Relaxed structures from a DFT study of interstitial Ta in GeSe2 (I-42d)

They can include metastable forms and reference structures, such as a clean host or a free molecule. Learned potentials proposed many of the starting structures, and made any amorphous part.

A periodic cell (Ge32Se64Ta, charge -2, net moment 1 μB), relaxed in r2SCAN+rVV10:
97
Lattice="0 -11.5864 -9.6418 -11.5864 0 -9.6418 11.5864 0 -9.6418" pbc="T T T"
Se -1.332 -10.073 -25.458
Ge -2.746 -8.696 -24.141
Se -4.204 -10.226 -23.068
Se 1.442 -10.054 -22.991
Se -1.431 -7.212 -22.828
Ge 2.847 -11.483 -21.746
Ge 8.653 -11.503 -21.375
Ge -3.017 -6.112 -21.41
Se -4.771 -7.618 -20.968
Se -0.46 -4.428 -20.845
Se -7.21 -10.109 -20.569
Se 4.335 -10.032 -20.602
Se -1.436 -10.174 -20.519
Se 1.788 -7.384 -20.455
Ge -5.712 -6.037 -19.47
Ge -5.754 -11.503 -19.339
Ge 0.264 -6.029 -19.248
Ge 5.804 -5.705 -19.196
Ge 5.537 -11.44 -19.112
Ge 0.079 -0.04 -18.775
Se -3.866 -4.809 -18.549
Se -1.893 -2.129 -18.487
Se -9.948 -9.686 -18.326
Se -1.432 -7.309 -18.165
Se -4.324 -10.092 -18.084
Se 7.138 -10.008 -18.064
Se 1.416 -10.149 -18.049
Se -7.199 -7.201 -18.028
Se 4.361 -7.116 -17.945
Se 1.478 -4.549 -17.851
Ge -0.262 -3.154 -17.058
Ge -5.772 -8.674 -16.858
Ge -0.08 -8.768 -16.849
Ge 5.798 -8.57 -16.755
Se 1.162 -1.457 -16.061
Se -7.157 -4.218 -15.926
Se -4.42 -1.47 -15.677
Se -1.511 -10.179 -15.58
Se -7.2 -10.086 -15.621
Se -4.292 -7.264 -15.634
Se 1.305 -7.287 -15.638
Se 7.338 -7.199 -15.581
Se -10.127 -7.115 -15.565
Se 4.352 -4.149 -15.636
Se 4.327 -9.989 -15.545
Se -1.52 -4.467 -15.54
Ge 2.682 -2.734 -14.659
Ge -8.469 -2.87 -14.583
Ge -8.643 -8.595 -14.473
Ge -3.002 -2.894 -14.54
Ge -2.907 -8.703 -14.352
Ge 2.783 -8.633 -14.377
Ge 8.623 -2.832 -14.398
Se 4.191 -7.032 -13.368
Se -9.891 -4.333 -13.376
Se 4.171 -1.37 -13.406
Se -7.114 -7.218 -13.293
Se 1.362 -4.201 -13.343
Se -1.454 -1.551 -13.296
Se -7.192 -1.304 -13.34
Se -4.324 -10.182 -13.152
Se -4.39 -4.35 -13.236
Se 1.418 -10.081 -13.105
Se -1.486 -7.277 -13.118
Se 7.272 -4.202 -13.002
Ge -8.548 -5.789 -12.067
Ge 2.856 -5.556 -12.084
Ge -2.828 -0.056 -12.118
Ge -2.933 -5.743 -12.01
Ge -8.718 -0.044 -12.003
Se 1.478 -7.053 -10.876
Se -1.461 -4.285 -10.855
Ta 8.84 -3.635 -10.865
Se -4.319 -1.407 -10.855
Se 1.456 -1.392 -10.904
Se -7.232 -4.296 -10.784
Se 4.41 -4.34 -10.753
Se 7.02 -1.43 -10.769
Se -4.317 -7.166 -10.706
Se -10.114 -1.394 -10.723
Se -1.41 -10.192 -10.597
Ge 0.002 -5.68 -9.62
Ge 0.009 -0.008 -9.648
Se -7.205 -1.345 -8.467
Se -1.388 -7.095 -8.355
Se -4.345 -4.247 -8.361
Se 1.447 -4.239 -8.407
Se -1.433 -1.418 -8.405
Se 4.087 -1.01 -8.117
Ge 5.826 -2.783 -7.751
Ge 0.166 -8.565 -7.29
Ge 0.002 -2.844 -7.153
Ge -5.772 -2.744 -7.211
Se -4.286 -1.309 -6.014
Se -1.484 -4.274 -5.944
Se 1.393 -1.448 -5.856
Se -1.619 -1.735 -3.074

A periodic cell (Ge32Se64Ta, charge +3, net moment 2 μB), relaxed in r2SCAN+rVV10:
97
Lattice="0 -11.5864 -9.6418 -11.5864 0 -9.6418 11.5864 0 -9.6418" pbc="T T T"
Se -1.434 -10.217 -25.454
Ge -2.891 -8.848 -24.188
Se -1.376 -7.411 -23.052
Se 1.406 -10.072 -22.972
Se -4.327 -10.195 -22.893
Ge -2.808 -6.108 -21.751
Ge -8.63 -11.581 -21.717
Ge 2.791 -11.521 -21.713
Se -1.123 -4.699 -20.69
Se -7.206 -10.163 -20.468
Se -1.438 -10.173 -20.472
Se 4.202 -10.007 -20.512
Se -4.295 -7.375 -20.451
Se 1.608 -7.334 -20.519
Ge 5.567 -11.35 -19.159
Ge 0.297 -5.983 -19.132
Se -4.281 -4.105 -18.418
Se -1.558 -1.553 -18.327
Se -10.172 -10.194 -18.119
Se -4.317 -10.145 -18.07
Se -7.17 -7.131 -18.101
Se 1.527 -4.276 -18.1
Se 1.454 -10.182 -18.029
Se 7.164 -10.063 -18.035
Se -1.337 -7.257 -18.036
Se 4.352 -7.154 -18.023
Ge -5.755 -8.654 -16.928
Ge -0.077 -2.991 -16.925
Ge 0.043 -8.762 -16.791
Ge 5.761 -8.584 -16.794
Ge 5.813 -2.878 -16.804
Se -10.12 -7.257 -15.75
Se -4.328 -7.138 -15.788
Se -7.106 -4.27 -15.775
Se 1.332 -1.467 -15.77
Se -7.218 -10.088 -15.74
Se -1.554 -4.385 -15.732
Se -4.234 -1.356 -15.711
Se -1.511 -10.106 -15.622
Se 4.368 -10.079 -15.615
Se 1.433 -7.259 -15.617
Se 7.325 -7.247 -15.62
Se 4.373 -4.296 -15.576
Ge -8.675 -8.673 -14.516
Ge -2.87 -8.509 -14.523
Ge -8.595 -2.881 -14.49
Ge -2.889 -2.88 -14.458
Ge 2.809 -2.868 -14.502
Ge 2.904 -8.666 -14.411
Ge 8.692 -2.88 -14.38
Se -4.374 -9.972 -13.397
Se -7.178 -7.252 -13.34
Se -9.994 -4.411 -13.337
Se -4.352 -4.299 -13.26
Se 1.386 -4.307 -13.276
Se -1.424 -1.451 -13.274
Se -7.175 -1.445 -13.262
Se 4.21 -1.344 -13.347
Se 1.48 -10.139 -13.228
Se 4.325 -7.185 -13.239
Se -1.445 -7.146 -13.233
Se 7.439 -4.171 -12.723
Ge -2.981 -11.267 -12.053
Ge -8.562 -5.816 -12.069
Ge 2.841 -5.75 -12.084
Ge -2.906 -5.715 -12.02
Ge -2.874 -0.041 -12.031
Se 6.88 -1.085 -11.108
Se 4.342 -4.321 -10.909
Se -10.12 -1.439 -10.905
Se -1.485 -10 -10.777
Se -4.348 -7.169 -10.826
Se 1.435 -7.175 -10.823
Se -7.218 -4.326 -10.822
Se -1.464 -4.283 -10.804
Se -4.314 -1.471 -10.81
Se 1.437 -1.422 -10.827
Ta 8.739 -2.897 -10.606
Ge 0.002 -11.564 -9.763
Ge 5.812 -5.805 -9.806
Ge -5.763 -5.735 -9.582
Ge -0.013 -5.733 -9.62
Ge -5.756 -0.017 -9.624
Ge -0.019 -0.018 -9.586
Se -1.447 -7.194 -8.422
Se 1.42 -4.309 -8.369
Se -7.197 -1.427 -8.37
Se 4.275 -1.417 -8.445
Se -4.316 -4.315 -8.348
Se -1.469 -1.431 -8.346
Ge -0.003 -8.69 -7.29
Ge 5.847 -2.7 -7.257
Ge -0.013 -2.87 -7.16
Se -1.433 -4.327 -5.875
Se 1.425 -1.457 -5.921
Se -4.345 -1.427 -5.879
Se -1.621 -1.577 -3.094

A periodic cell (Ge32Se64Ta, charge +1), relaxed in r2SCAN+rVV10:
97
Lattice="0 -11.5864 -9.6418 -11.5864 0 -9.6418 11.5864 0 -9.6418" pbc="T T T"
Se -1.371 -10.199 -25.357
Se -1.502 -7.063 -23.263
Se -4.31 -10.143 -22.945
Se 1.518 -10.057 -22.822
Ge 2.966 -11.502 -21.622
Se -4.251 -7.276 -20.68
Se -1.233 -4.667 -20.713
Se -7.26 -10.162 -20.562
Se -1.492 -10.146 -20.492
Se 4.405 -10.088 -20.386
Ge -0.664 -7.181 -20.449
Se 1.768 -7.137 -20.177
Ge -5.686 -5.915 -19.364
Ge -0.016 -0.134 -19.357
Ge -5.805 -11.565 -19.333
Ge 5.87 -11.573 -19.273
Ge 0.027 -11.505 -19.258
Se -4.347 -10.107 -18.153
Ta -1.577 -4.626 -18.161
Se -10.157 -10.304 -18.122
Se 1.355 -9.928 -18.104
Se -7.174 -7.256 -18.111
Se 0.966 -4.479 -18.116
Se -4.108 -4.44 -18.138
Se 7.265 -10.126 -18.041
Se 4.358 -7.172 -18.036
Se -1.811 -7.073 -17.982
Se -1.379 -1.62 -17.967
Ge -11.528 -8.759 -16.942
Ge -5.798 -8.744 -16.874
Ge 5.776 -8.682 -16.895
Ge -5.636 -2.896 -16.891
Ge -0.11 -8.509 -16.838
Ge 0.369 -2.692 -16.694
Se -10.088 -7.298 -15.756
Se -7.272 -10.176 -15.7
Se -1.448 -10.087 -15.65
Se 4.314 -10.122 -15.716
Se 7.281 -7.287 -15.729
Se -7.114 -4.361 -15.742
Se 4.253 -4.244 -15.732
Se -4.23 -1.433 -15.681
Se -4.442 -7.299 -15.574
Se 1.46 -7.173 -15.636
Se -1.207 -4.187 -15.548
Se 1.645 -1.179 -15.413
Ge 8.721 -8.767 -14.585
Ge -8.636 -8.674 -14.468
Ge 2.877 -8.685 -14.49
Ge -8.61 -2.93 -14.549
Ge -2.921 -8.712 -14.427
Ge -2.89 -2.882 -14.389
Ge 3.035 -2.772 -14.34
Se -10.07 -4.385 -13.368
Se 7.117 -4.211 -13.444
Se 1.447 -10.16 -13.296
Se -7.197 -7.181 -13.337
Se 4.349 -7.241 -13.309
Se -4.329 -4.361 -13.254
Se -7.223 -1.466 -13.303
Se -4.348 -10.163 -13.219
Se -1.474 -7.252 -13.241
Se 1.554 -4.214 -13.16
Se -1.423 -1.463 -13.199
Se 4.476 -1.374 -13.094
Ge 8.54 -5.694 -12.325
Ge -8.655 -5.789 -12.066
Ge 2.956 -5.788 -12.064
Ge -2.915 -0.023 -12.063
Ge -2.893 -5.806 -12.018
Se -1.426 -10.212 -10.851
Se 1.481 -7.228 -10.895
Se 4.465 -4.403 -10.852
Se -7.189 -4.313 -10.909
Se -10.13 -1.535 -10.925
Se -4.364 -1.45 -10.866
Se -4.352 -7.228 -10.822
Se -1.438 -4.361 -10.834
Se 7.337 -1.446 -10.791
Se 1.507 -1.349 -10.78
Ge -5.799 -5.756 -9.652
Ge 0.032 -5.81 -9.667
Se -1.388 -7.298 -8.48
Se 1.465 -4.346 -8.479
Se 4.479 -1.522 -8.48
Se -7.249 -1.412 -8.49
Se -1.404 -1.395 -8.456
Se -4.36 -4.312 -8.448
Ge -5.814 -2.855 -7.283
Ge 0.032 -2.875 -7.295
Se -1.469 -4.294 -6.13
Se 1.52 -1.48 -6.093
Se -4.376 -1.374 -6.121
Ge -2.918 -2.825 -4.956
Se -1.451 -1.482 -3.673
Ge 2.889 -0.037 -2.471
Ge -2.871 -0.031 -2.446

A periodic cell (Ge32Se64Ta, charge -3), relaxed in r2SCAN+rVV10 with forces of up to 0.11 eV/Å left:
97
Lattice="0 -11.5864 -9.6418 -11.5864 0 -9.6418 11.5864 0 -9.6418" pbc="T T T"
Se -1.51 -10.01 -25.428
Se 1.241 -9.993 -23.418
Se -4.207 -10.07 -22.968
Se -1.377 -7.065 -22.923
Ge 2.866 -6.216 -21.816
Ge -2.708 -11.155 -21.466
Ta 0.592 -10.018 -20.992
Se -7.244 -10.245 -20.592
Se -4.323 -7.166 -20.556
Se 1.84 -7.91 -20.417
Se 4.521 -10.308 -20.306
Se -1.66 -4.186 -20.318
Se -1.725 -9.53 -20.063
Ge 0.19 -5.68 -19.567
Ge 5.73 -5.921 -19.293
Ge -5.702 -5.749 -19.268
Ge -0.074 -0.1 -19.281
Se -10.187 -10.172 -18.206
Se 1.466 -10.099 -18.242
Se -7.162 -7.278 -18.197
Se -4.393 -10.271 -18.149
Se 1.439 -4.156 -18.101
Se -1.271 -6.98 -18.034
Se 7.39 -10.193 -17.912
Se 4.39 -7.302 -17.923
Se -4.265 -4.425 -17.924
Se -1.477 -1.423 -17.935
Ge -5.788 -8.773 -16.98
Ge 0.045 -8.614 -17.018
Ge 5.721 -2.932 -16.951
Ge 5.88 -8.754 -16.793
Ge -0.037 -2.959 -16.761
Ge -5.619 -2.945 -16.63
Se -10.018 -7.189 -16.024
Se -7.293 -10.19 -15.851
Se -1.382 -10.141 -15.83
Se -4.309 -7.373 -15.77
Se 7.243 -7.183 -15.655
Se -7.267 -4.433 -15.684
Se 4.411 -10.162 -15.564
Se 1.458 -7.257 -15.638
Se -1.524 -4.314 -15.579
Se 4.299 -4.248 -15.604
Se 1.353 -1.411 -15.58
Se -4.276 -1.567 -15.342
Ge -8.664 -8.637 -14.683
Ge -2.864 -8.813 -14.548
Ge 2.914 -8.684 -14.464
Ge 8.772 -8.538 -14.458
Ge 8.594 -2.913 -14.526
Ge -8.746 -3.102 -14.413
Ge 2.883 -2.745 -14.386
Ge -2.687 -2.849 -13.904
Se -7.118 -7.308 -13.506
Se -4.41 -4.601 -13.385
Se -4.355 -10.22 -13.335
Se 1.455 -10.173 -13.317
Se 7.191 -4.354 -13.302
Se 1.488 -4.325 -13.27
Se -1.502 -7.382 -13.243
Se 4.339 -7.261 -13.196
Se -10.175 -4.612 -13.223
Se -7.33 -1.598 -13.237
Se 4.158 -1.191 -13.167
Se -0.754 -0.509 -12.697
Ge -3.029 -5.938 -12.109
Ge 8.644 -0.087 -12.095
Ge 2.929 -5.738 -12.043
Ge 8.731 -5.652 -12.021
Ge 2.718 -0.125 -11.503
Se -1.551 -4.422 -10.971
Se -4.177 -1.332 -11.03
Se -1.459 -10.247 -10.929
Se 1.454 -7.199 -10.887
Se -10.204 -1.509 -10.889
Se -4.386 -7.381 -10.788
Se -7.491 -4.678 -10.839
Se 4.394 -4.327 -10.809
Se 7.326 -1.54 -10.787
Se 2.049 -2.01 -10.185
Ge 0.269 -0.526 -9.882
Ge -5.786 -0.118 -9.775
Ge -0.111 -5.832 -9.742
Ge 5.975 -0.087 -9.48
Se -1.519 -7.34 -8.6
Se -4.441 -4.354 -8.566
Se -7.278 -1.571 -8.638
Se -1.427 -1.481 -8.516
Se 1.288 -4.519 -8.361
Se 4.571 -1.514 -8.233
Ge 0.007 -8.67 -7.369
Ge -0.108 -2.971 -7.25
Se -1.575 -4.392 -6.07
Se -4.404 -1.474 -6.139
Se 1.393 -1.636 -5.976
Se -1.512 -1.457 -3.754
Ge 2.83 -0.079 -2.457

A periodic cell (Ge32Se64Ta, net moment 1 μB), relaxed in r2SCAN+rVV10:
97
Lattice="0 -11.5864 -9.6418 -11.5864 0 -9.6418 11.5864 0 -9.6418" pbc="T T T"
Se -1.331 -10.038 -25.274
Ge -2.789 -8.638 -23.997
Ge 2.941 -8.637 -24.018
Se -4.264 -10.181 -22.949
Se 1.465 -10.083 -22.84
Se -1.533 -7.105 -22.662
Ge 2.877 -11.559 -21.667
Ge -3.084 -5.91 -21.267
Se -0.52 -4.314 -20.874
Se -4.754 -7.479 -20.669
Se -7.207 -10.122 -20.567
Se -1.431 -10.184 -20.467
Se 4.354 -10.116 -20.461
Se 1.758 -7.3 -20.453
Ge -5.8 -11.534 -19.294
Ge 0.272 -5.887 -19.285
Ge 5.772 -11.483 -19.167
Ge 0.121 -0.007 -18.884
Se -4.198 -4.449 -18.414
Se -1.874 -1.974 -18.435
Se -9.927 -9.726 -18.19
Se -1.406 -7.201 -18.234
Se 1.429 -10.118 -18.094
Se -4.376 -10.126 -18.029
Se 7.285 -10.106 -17.987
Se -7.374 -7.277 -17.995
Se 4.439 -7.191 -18.01
Se 1.49 -4.421 -17.885
Ge -0.237 -3.075 -17.01
Ge -5.576 -2.901 -17.009
Ge -0.041 -8.677 -16.932
Ge -5.835 -8.682 -16.847
Ge -11.428 -8.582 -16.822
Ge 5.863 -8.614 -16.775
Se 1.175 -1.442 -15.926
Se -7.034 -4.339 -15.828
Se -1.513 -10.069 -15.708
Se 1.396 -7.256 -15.713
Se -4.35 -7.187 -15.735
Se -4.248 -1.466 -15.687
Se 4.389 -10.081 -15.646
Se 7.322 -7.203 -15.552
Se -1.529 -4.472 -15.592
Se 4.343 -4.201 -15.634
Se -7.198 -10.106 -15.548
Se -10.147 -7.148 -15.432
Ge -8.428 -2.859 -14.574
Ge 2.707 -2.787 -14.614
Ge 2.841 -8.693 -14.497
Ge -2.891 -8.578 -14.485
Ge -2.886 -2.943 -14.42
Ge 8.631 -2.873 -14.384
Se 4.237 -7.148 -13.376
Se -9.812 -4.364 -13.411
Se 1.34 -4.263 -13.363
Se 4.196 -1.415 -13.363
Se -4.251 -10.112 -13.293
Se 1.458 -10.145 -13.255
Se -7.116 -1.341 -13.341
Se -7.086 -7.278 -13.222
Se -1.442 -7.203 -13.227
Se -4.342 -4.328 -13.168
Se -1.437 -1.486 -13.234
Se 7.215 -4.147 -12.945
Ge 2.798 -5.703 -12.161
Ge -8.673 -0.031 -12.066
Ge -8.477 -5.783 -12.039
Ge -2.87 -5.76 -11.989
Ge -2.873 -0.033 -12.034
Ge -2.775 -11.356 -11.923
Se 7.1 -1.252 -11.039
Se 1.426 -7.164 -10.906
Se 4.254 -4.358 -10.858
Se -7.164 -4.279 -10.774
Se -1.43 -4.305 -10.804
Ta 8.798 -3.389 -10.766
Se 1.489 -1.451 -10.801
Se -10.072 -1.38 -10.78
Se -4.335 -1.423 -10.799
Se -1.29 -10.093 -10.705
Se -4.286 -7.187 -10.741
Ge 5.621 -5.945 -9.715
Ge 0.015 -5.755 -9.609
Ge -5.723 -5.717 -9.56
Ge 0.01 -0.034 -9.611
Se 4.435 -1.513 -8.457
Se 1.45 -4.314 -8.381
Se -7.223 -1.39 -8.418
Se -1.425 -1.44 -8.352
Se -1.375 -7.14 -8.303
Se -4.301 -4.28 -8.322
Ge -5.766 -2.792 -7.191
Ge 0.009 -2.9 -7.145
Se 1.512 -1.485 -5.986
Se -4.279 -1.352 -5.991
Se -1.439 -4.315 -5.869
Se -1.56 -1.724 -3.128

A periodic cell (Ge32Se64Ta, charge +2, net moment 1 μB), relaxed in r2SCAN+rVV10:
97
Lattice="0 -11.5864 -9.6418 -11.5864 0 -9.6418 11.5864 0 -9.6418" pbc="T T T"
Ge -0.027 -8.736 -26.465
Se -1.47 -10.161 -25.239
Ge -2.923 -8.693 -24.075
Ge 2.799 -8.742 -23.972
Se -4.402 -10.165 -22.901
Se -1.49 -7.316 -22.782
Se 1.382 -10.193 -22.738
Ge -2.897 -11.515 -21.687
Se -7.307 -10.149 -20.6
Se -4.354 -7.16 -20.513
Se 1.424 -7.144 -20.515
Se -1.454 -4.273 -20.484
Se 4.38 -10.156 -20.413
Se -1.635 -10.219 -20.089
Ge -5.999 -11.562 -19.281
Ge 5.779 -5.825 -19.315
Ge 0.012 -5.697 -19.284
Ge -5.795 -5.777 -19.237
Ge -0.021 -0.015 -19.247
Ge 0.143 -11.462 -18.765
Se -4.576 -9.966 -18.2
Se 1.675 -9.778 -18.172
Se -10.166 -10.154 -18.051
Se -7.29 -7.237 -18.063
Se -1.422 -7.142 -18.054
Se 7.263 -10.127 -18.025
Se 4.346 -7.219 -18.048
Se -4.324 -4.397 -18.001
Se 1.471 -4.303 -18.044
Se -1.438 -1.458 -18.014
Ge 5.804 -8.668 -16.86
Ge 0.104 -8.559 -16.929
Ge -5.74 -2.911 -16.821
Ge 0.036 -2.873 -16.814
Ge -5.952 -8.602 -16.703
Se -1.426 -10.299 -15.97
Se -4.29 -7.299 -15.675
Se -7.24 -4.342 -15.669
Se 4.364 -10.1 -15.642
Se -10.161 -7.308 -15.608
Se 7.256 -7.232 -15.647
Se -1.39 -4.315 -15.58
Se 4.512 -4.212 -15.585
Se -4.317 -1.469 -15.589
Se 1.476 -1.429 -15.605
Se -7.29 -10.155 -15.547
Se 1.375 -7.18 -15.51
Ge -2.953 -8.889 -14.553
Ge 2.909 -8.66 -14.457
Ge -2.86 -2.899 -14.386
Ge 2.938 -2.85 -14.4
Se -1.485 -7.455 -13.378
Se -4.372 -10.287 -13.3
Se 1.408 -10.125 -13.33
Se 4.366 -7.224 -13.266
Se -10.121 -4.295 -13.275
Se 7.289 -4.24 -13.304
Se -7.286 -1.381 -13.314
Se -7.296 -7.28 -13.218
Se -4.299 -4.377 -13.217
Se 1.505 -4.325 -13.229
Se -1.439 -1.455 -13.106
Se 4.292 -1.424 -13.087
Ge -2.916 -5.985 -12.142
Ge -8.686 -5.741 -12.069
Ge 8.702 -5.719 -12.053
Ge 2.932 -5.797 -12.029
Ge 8.704 -0.046 -12.019
Ge 2.836 -0.01 -11.85
Se -1.323 -4.612 -11.069
Se 1.546 -7.35 -10.897
Se -7.205 -4.339 -10.871
Se -1.456 -10.165 -10.829
Se -4.375 -7.324 -10.844
Se 4.354 -4.343 -10.807
Se -10.157 -1.457 -10.82
Se 7.272 -1.471 -10.787
Se 1.346 -1.363 -10.549
Se -4.093 -1.275 -10.4
Ge 0.046 -5.983 -9.684
Ge 5.843 -0.009 -9.576
Se -1.558 -2.341 -8.72
Se -4.33 -4.382 -8.494
Se -1.453 -7.316 -8.439
Se 1.522 -4.603 -8.43
Se -7.314 -1.466 -8.405
Se 4.41 -1.464 -8.38
Ta -2.461 -0.08 -8.397
Ge -5.718 -2.855 -7.323
Ge 0.099 -3.189 -7.194
Se -4.102 -1.338 -6.275
Se 1.391 -1.518 -6.131
Se -1.395 -4.49 -5.883
Ge -2.764 -2.871 -4.861
Ge 2.908 -2.884 -4.86
Se -1.388 -1.39 -3.641
Ge 2.784 -0.021 -2.469

A periodic cell (Ge32Se64Ta, charge +4, net moment 1 μB), relaxed in r2SCAN+rVV10:
97
Lattice="0 -11.5864 -9.6418 -11.5864 0 -9.6418 11.5864 0 -9.6418" pbc="T T T"
Ge -0.021 -8.664 -26.456
Se -1.438 -10.102 -25.205
Ge -2.895 -8.677 -24.008
Se 1.496 -10.132 -22.936
Se -4.316 -10.123 -22.782
Se -1.441 -7.252 -22.716
Ge -8.683 -11.584 -21.625
Ge -2.886 -5.789 -21.591
Se -1.351 -10.279 -20.554
Se 1.609 -7.272 -20.614
Se 4.31 -10.082 -20.515
Se -7.212 -10.166 -20.437
Se -4.178 -7.067 -19.94
Se -1.598 -4.511 -19.937
Ge 5.764 -11.465 -19.264
Ge 0.323 -5.846 -19.303
Ge 5.858 -5.799 -19.2
Se -1.093 -7.562 -18.309
Se -4.687 -4.02 -18.308
Se 1.55 -10.25 -18.106
Se -4.338 -10.162 -18.13
Se -1.434 -1.415 -18.121
Se -10.154 -10.105 -18.015
Se 7.25 -10.136 -17.998
Se 4.401 -7.252 -18.023
Se -7.373 -7.174 -17.964
Se 1.598 -4.407 -17.968
Ta -2.889 -5.79 -17.759
Ge -5.821 -8.71 -17.018
Ge 0.049 -2.873 -17.016
Ge 5.833 -8.67 -16.779
Ge 5.832 -2.91 -16.815
Ge 0.204 -8.969 -16.698
Se -4.08 -7.199 -16.005
Se -1.697 -4.383 -16.006
Se -1.492 -10.217 -15.661
Se -4.29 -1.367 -15.661
Se -7.128 -10.085 -15.649
Se 4.391 -10.141 -15.606
Se 1.464 -7.337 -15.597
Se -10.142 -7.226 -15.624
Se 4.366 -4.351 -15.629
Se -7.248 -4.25 -15.598
Se 1.353 -1.499 -15.643
Se 7.253 -7.22 -15.549
Ge -8.658 -8.666 -14.479
Ge 2.884 -2.918 -14.473
Ge 2.973 -8.735 -14.366
Ge -2.679 -8.627 -14.396
Ge -3.096 -2.954 -14.399
Ge 8.71 -2.9 -14.362
Ge -8.751 -2.849 -14.364
Se -4.274 -9.972 -13.297
Se -7.13 -7.242 -13.346
Se -1.345 -7.069 -13.274
Se -4.433 -4.509 -13.273
Se 1.353 -4.34 -13.343
Se -1.504 -1.603 -13.306
Se 4.32 -1.451 -13.292
Se 1.48 -10.119 -13.177
Se 4.315 -7.167 -13.211
Se -10.093 -4.413 -13.205
Se -7.26 -1.46 -13.179
Se 7.255 -4.325 -13.071
Ge -8.502 -5.77 -12.096
Ge 2.724 -5.817 -12.096
Ge 2.907 0 -12.06
Ge -2.885 -11.492 -12.039
Ge -2.89 -5.79 -11.966
Ge -2.894 -0.088 -12.045
Se 4.196 -4.314 -10.969
Se 1.497 -1.503 -10.88
Se 7.159 -1.303 -10.908
Se -1.466 -10.06 -10.803
Se -4.314 -7.258 -10.789
Se 1.38 -7.237 -10.782
Se -7.164 -4.347 -10.779
Se -1.467 -4.32 -10.788
Se -4.315 -1.52 -10.812
Se -10.154 -1.414 -10.794
Ge 5.487 -5.738 -9.66
Ge 0.014 -11.504 -9.641
Ge -0.048 -5.778 -9.56
Ge -5.788 -0.073 -9.646
Ge 0.045 -0.12 -9.629
Se 4.256 -1.332 -8.456
Se 1.412 -4.325 -8.386
Se -7.207 -1.467 -8.371
Se -1.438 -1.444 -8.353
Se -1.481 -7.218 -8.346
Se -4.295 -4.355 -8.349
Ge -0.021 -2.914 -7.137
Ge 5.601 -2.618 -7.053
Se 1.415 -1.441 -5.959
Se -1.444 -4.361 -5.907
Se -4.34 -1.477 -5.914
Se -1.458 -1.451 -3.495

A periodic cell (Ge32Se64Ta, charge -5), relaxed in r2SCAN+rVV10:
97
Lattice="0 -11.5864 -9.6418 -11.5864 0 -9.6418 11.5864 0 -9.6418" pbc="T T T"
Ge -0.13 -8.943 -26.201
Se -1.621 -11.398 -25.471
Se -4.275 -10.165 -22.974
Se -1.485 -7.296 -23.036
Se 1.433 -9.986 -22.725
Ge -2.864 -5.948 -21.754
Ge 2.907 -11.467 -21.59
Ge -2.933 -11.395 -21.563
Se -4.402 -7.322 -20.567
Se -7.223 -10.184 -20.517
Se 1.472 -7.152 -20.494
Se -1.533 -4.413 -20.506
Se 4.389 -10.033 -20.431
Se -1.564 -9.968 -20.201
Ge 0.073 -5.667 -19.279
Ge -0.038 -11.459 -19.162
Ge 5.806 -11.523 -19.25
Se -1.483 -1.742 -18.721
Se -10.227 -10.081 -18.265
Se -4.508 -4.446 -18.287
Se -7.326 -7.323 -18.163
Se -1.292 -7.305 -18.215
Se 7.258 -10.057 -18.071
Se 4.318 -7.184 -18.124
Se -4.447 -10.154 -17.965
Se 1.371 -4.236 -17.963
Se 1.482 -10.138 -17.908
Ge 5.797 -8.576 -16.871
Ge -0.437 -3.001 -16.874
Ge -5.874 -8.641 -16.834
Ge 0.093 -8.579 -16.799
Ge 5.707 -2.926 -16.793
Se -1.969 -4.78 -16.335
Se 4.311 -10.122 -15.851
Se 1.791 -0.873 -15.889
Se -9.995 -7.243 -15.812
Se -7.336 -4.42 -15.806
Se -4.383 -1.64 -15.785
Se -1.444 -10 -15.667
Se -4.376 -7.162 -15.715
Se -7.256 -10.101 -15.575
Se 1.492 -7.17 -15.515
Se 7.027 -7.172 -15.52
Se 4.212 -4.22 -15.496
Ge 8.818 -8.825 -14.89
Ge -2.598 -3.045 -14.862
Ta -0.433 -1.456 -14.704
Ge 2.738 -2.536 -14.555
Ge 2.978 -8.743 -14.458
Ge -2.925 -8.58 -14.479
Ge -8.641 -2.937 -14.521
Ge 8.679 -2.941 -14.457
Ge -8.723 -8.602 -14.442
Se 0.829 -3.607 -13.754
Se 1.508 -10.273 -13.384
Se -7.165 -1.466 -13.388
Se -4.35 -10.096 -13.337
Se -10.092 -4.332 -13.266
Se -4.166 -4.138 -13.315
Se -7.204 -7.254 -13.195
Se -1.488 -7.195 -13.225
Se 7.269 -4.38 -13.225
Se 4.269 -1.458 -13.053
Se 4.366 -7.559 -13.048
Ge 2.646 -5.841 -12.491
Se -1.302 -1.426 -12.368
Ge -2.902 -11.53 -12.107
Ge -8.642 -5.76 -12.062
Ge -2.906 -5.667 -12.079
Ge -8.622 -0.06 -12.122
Se 4.206 -4.506 -11.075
Se -1.399 -10.14 -10.964
Se -10.109 -1.463 -10.974
Se 7.139 -1.349 -10.971
Se -4.358 -7.137 -10.886
Se -7.211 -4.285 -10.885
Se 1.481 -7.321 -10.821
Se -1.375 -4.421 -10.793
Se -4.32 -1.362 -10.721
Se 1.577 -1.274 -10.57
Ge 5.621 -5.863 -9.842
Ge -0.02 -6.01 -9.625
Ge -5.811 -5.743 -9.646
Ge -5.85 -0.017 -9.578
Se 1.398 -4.383 -8.522
Se 4.347 -1.458 -8.526
Se -4.405 -4.329 -8.372
Se -7.285 -1.487 -8.403
Se -1.427 -7.289 -8.267
Se -1.434 -1.407 -8.35
Ge 0.006 -2.962 -7.269
Ge 5.748 -2.99 -7.342
Se -1.465 -4.37 -6.042
Se -4.39 -1.493 -5.981
Se 1.443 -1.521 -6.046
Se -1.489 -1.423 -3.679
Ge 0.012 -0.044 -0.07
